Crystal  Space group  System  Functional  Remark  Result  expt.
Ni$_2$Ag$_2$SnSb  #99  -  DFT (LDA)  doubtful  density of states within about 0.2 eV of the Fermi level 0.441 states/eV per atom  -
K$_2$TlGaSe$_6$  #8  -  PET-OMAD-S (machine-learned potential)  doubtful: the cell and its end members may not have kept one structure  energy of mixing from KTlSe3 and KGaSe3 in the Cmc21 structure 55.78 meV/atom  -
PdNiO$_2$  #166  -0.5% biaxial strain in the (0001) plane  r²SCAN+SOC  -  density of states within about 0.2 eV of the Fermi level 0.579 states/eV per atom; mean Fermi velocity 3.097 10⁵ m/s; energy relative to the unstrained cell 0.547 meV/atom; mean in-plane stress, positive in tension -1.693 GPa  -
HfNb$_2$Mo$_3$  #65  -  DFT (LDA)  -  density of states within about 0.2 eV of the Fermi level 1.010 states/eV per atom  -
Cs$_4$Pt$_2$S$_2$TeSe  #8  at 4 GPa  TASK  -  calculated smallest direct gap 1.862 eV  -
BaSrAl$_2$Ga$_2$O$_8$  #147  -  MACE-MPA-0 (machine-learned potential)  -  volume 14.6 Å³/atom  -
In3AlP4  R3m  -  r²SCAN+rVV10  doubtful: it includes the strain energy of another functional's geometry  energy of formation -0.42 eV/atom  -
Ag$_2$In$_2$SeS$_3$  #5  -  SevenNet-l3i5 (machine-learned potential)  without LO-TO splitting  top optical phonon 289 cm-1  -
Ga  Cmcm  -  MS1  -  volume 18.3 Å³/atom  volume 18.68 Å³/atom (257 K, diffraction)
Sn$_2$Si$_5$C  #35  -  WC  doubtful: it includes the strain energy of another functional's geometry  energy of formation 0.34 eV/atom  -
Ga$_2$AlInAs$_3$Sb  #8  -  DFT (r2SCAN)  -  volume 25.6 Å³/atom  -
PdO$_2$  #166  -  r²SCAN+D3(BJ)  -  lowest optical phonon at the zone centre (negative if imaginary) 510.3 cm⁻¹  -
Ru$_4$Hf$_3$Si  #229  -  DFT (r2SCAN)  -  density 12.87 g/cm³; mean distance to the nearest neighbour 2.727 Å; lattice constant a 6.298 Å; mean distance from Si to its 8 nearest neighbours 2.727 Å; mean distance from Hf to its 8 nearest neighbours 2.727 Å  -
fluorite-type PtIn$_2$  -  -  SevenNet-l3i5 (machine-learned potential)  -  volume 22.7 Å³/atom  volume 21.37 Å³/atom (diffraction)
CdSiN$_2$  #122  +2.4% biaxial strain in the (001) plane, other dimensions held  DFT (LDA)  -  energy relative to the unstrained cell 17.63 meV/atom; mean in-plane stress, positive in tension 9.746 GPa  -
MoAlSi  #153  -  DFT (r2SCAN)  -  density of states within about 0.2 eV of the Fermi level 0.508 states/eV per atom  -
CaHf$_2$Pt$_3$  #123  -  DFT (r2SCAN)  -  density 13.82 g/cm³; mean distance to the nearest neighbour 2.847 Å; lattice constant a 3.371 Å; lattice constant c 10.39 Å; mean distance from the Hf site to its 8 nearest neighbours 2.821 Å  -
LaPdZn2Si  Imm2  -  r²SCAN+SOC  -  density of states within about 0.2 eV of the Fermi level 0.470 states/eV per atom  -
HfNbSn$_2$S$_4$Se$_4$  #2  -  rVV10  -  density of states within about 0.4 eV of the Fermi level 0.321 states/eV per atom; highest zone-centre vibration of the computed cell 277.8 cm⁻¹  -
Sr2PtAu3  R-3m  -  hybrid DFT (HSE06)  -  calculated band gap 0.00 eV  -
chalcopyrite CuAlS2  I-42d  -  DFT (PBEsol)  -  lowest optical phonon at the zone centre (negative if imaginary) 80.85 cm⁻¹  -
SrCuSi  #187  -  OFR2  -  density of states within about 0.2 eV of the Fermi level 0.556 states/eV per atom; mean Fermi velocity 5.176 10⁵ m/s  -
RuLaBa2O6  R-3  uniaxially strained by -2% along [11-20]  DFT (r2SCAN)  not the ground state  lowest optical phonon at the zone centre (negative if imaginary) 54.65 cm⁻¹  -
Ca$_2$PdH$_4$  #139  -  hybrid DFT (HSE06)  doubtful: it includes the strain energy of another functional's geometry  energy of formation -0.63 eV/atom  -
Ga$_4$SiGeTe$_2$  #82  -  PET-OMat-S (machine-learned potential)  -  transverse speed of sound in a polycrystal 2.383 km/s; elastic Debye temperature 261.6 K  -
Ti$_8$Hg  #139  -  DFT (PBEsol)  -  density of states within about 0.2 eV of the Fermi level 1.381 states/eV per atom; shear modulus (Hill average) 39.46 GPa; Young's modulus (Hill average) 106.5 GPa; elastic constant C11 191.7 GPa; elastic constant C12 64.23 GPa; elastic constant C13 106.7 GPa  -
AuF  I4/mmm  -  DFT (LDA)  -  calculated band gap 0.00 eV  -
Sc2CS  R3m  +2% biaxial strain in the (0001) plane, other dimensions held  DFT (r2SCAN)  -  mean distance to the nearest neighbour 2.444 Å; shortest distance from Sc to its first shell of neighbours 2.352 Å; longest distance from Sc to its first shell of neighbours 2.384 Å  -
ZnHfN2  R-3m  -  DFT (PBEsol)  -  hole mass (harmonic mean over directions) 0.486 m_e; elastic constant C11 296.0 GPa; elastic constant C12 80.59 GPa; elastic constant C13 98.77 GPa; elastic constant C33 495.7 GPa  -
ordered Cd$_{0.5}$Zn$_{0.5}$Se  #115  -  PBEsol on HSE06 bands + spin-orbit coupling  doubtful  electron mobility at 300 K (mean over directions) 719.4 cm²/(V s); electron mobility at 300 K (in the basal plane) 722.9 cm²/(V s); electron mobility at 300 K (along c) 712.4 cm²/(V s); electron mobility at 300 K (in the strained plane, on average) 722.9 cm²/(V s); electron mobility at 300 K (normal to the strained plane) 712.4 cm²/(V s); hole mobility at 300 K (mean over directions) 63.40 cm²/(V s)  -
ordered BaS$_{0.5}$Se$_{0.5}$  #166  -2.4% uniaxial strain along [0001]  N12-SX  -  calculated smallest direct gap 3.212 eV  -
Nb$_2$V$_3$Fe  #166  +1.5% biaxial strain in the (0001) plane  DFT (LDA)  -  density of states within about 0.2 eV of the Fermi level 0.979 states/eV per atom  -